Computed values

Calculations on Au4S4IBr3 (P1, no. 1) with rVV10 yield a cell volume per atom of 26.6 Å^3/atom. Calculations on MoZr7 (P4/mmm, no. 123) with GGA-PBEsol yield a cell volume per atom of 20.9 Å^3/atom. Calculations on antiperovskite InLa3O (Pm-3m, no. 221) (+0.75% uniaxial strain along [110]) with SevenNet-l3i5 (machine-learned potential) yield a cell volume per atom of 26.8 Å^3/atom. When YB2 (P6/mmm) is measured, the volume is 12.12 Å³/atom (diffraction). With r2SCAN-L, we obtain for AlB2-type yttrium diboride a cell volume per atom of 12.0 Å^3/atom. Calculations on CuNb2CS2 (P3m1, no. 156) (at 2.5 GPa) with SevenNet-0 (machine-learned potential) yield a cell volume per atom of 14.6 Å^3/atom. Calculations on HfSnS2Se2 (Cm) with rVV10 yield a cell volume per atom of 25.2 Å^3/atom. With rVV10, we obtain for TiZrHfS6 (P3m1, no. 156) a cell volume per atom of 21.8 Å^3/atom. With HSE, we obtain for NbScS4 (P2/c, no. 13) a cell volume per atom of 20.2 Å^3/atom. With vdW-DF2, we obtain for La2RuCuZn4 (Amm2) a cell volume per atom of 21.8 Å^3/atom. With HSE06+D3, we obtain for zinc iodide (P-3m1, no. 164) a cell volume per atom of 33.0 Å^3/atom. As measured, unstrained Sr2Si (Pnma) has a volume of 33.35 Å³/atom (diffraction). Calculations on cubic distrontium silicide (Fm-3m, no. 225) (-1.6% biaxial strain in the (001) plane) with vdW-DF-cx yield a cell volume per atom of 35.1 Å^3/atom. With rev-vdW-DF2, we obtain for OsLaGe3 (I4mm, no. 107) a cell volume per atom of 20.8 Å^3/atom. Calculations on AlBP2 (P-4m2, no. 115) (at 12 GPa) with TPSSh yield a cell volume per atom of 14.5 Å^3/atom. With r²SCAN, we obtain for AlNi2 (I4/mmm, no. 139) a cell volume per atom of 11.3 Å^3/atom. Calculations on Hg3BeTe4 (P-4m2, no. 115) with GGA-PBEsol yield a cell volume per atom of 31.2 Å^3/atom. Calculations on Hf2TaW2N5 (P3m1) with r²SCAN yield a cell volume per atom of 10.9 Å^3/atom. With r²SCAN, we obtain for BiHgZn2I3 (Pm, no. 6) a cell volume per atom of 39.8 Å^3/atom. Calculations on AlSc3N4 (I4/mmm, no. 139) with PET-OMat-S (machine-learned potential) yield a cell volume per atom of 10.9 Å^3/atom. Experimentally, Rb2SnCl6 (Fm-3m) has a volume of 28.94 Å³/atom (diffraction). Calculations on rubidium hexachlorostannate (R-3, no. 148) with PET-OMat-S (machine-learned potential) yield a cell volume per atom of 31.8 Å^3/atom. In the lab, Ta3N5 (Cmcm) shows a volume of 12.73 Å³/atom (diffraction). With r²SCAN, we obtain for orthorhombic tantalum(V) nitride a cell volume per atom of 12.8 Å^3/atom. With GGA-PBEsol, we obtain for Ca5SrO6 (C2/m, no. 12) a cell volume per atom of 14.1 Å^3/atom. With HSE, we obtain for Pd2Ni4ZnCd5 (I4/mmm) (at 4.5 GPa) a cell volume per atom of 14.6 Å^3/atom. Calculations on ZrMg2O4 (C2/m, no. 12) with OFR2 yield a cell volume per atom of 12.8 Å^3/atom. Calculations on TiTaSi (Fmmm, no. 69) with r²SCAN yield a cell volume per atom of 15.7 Å^3/atom.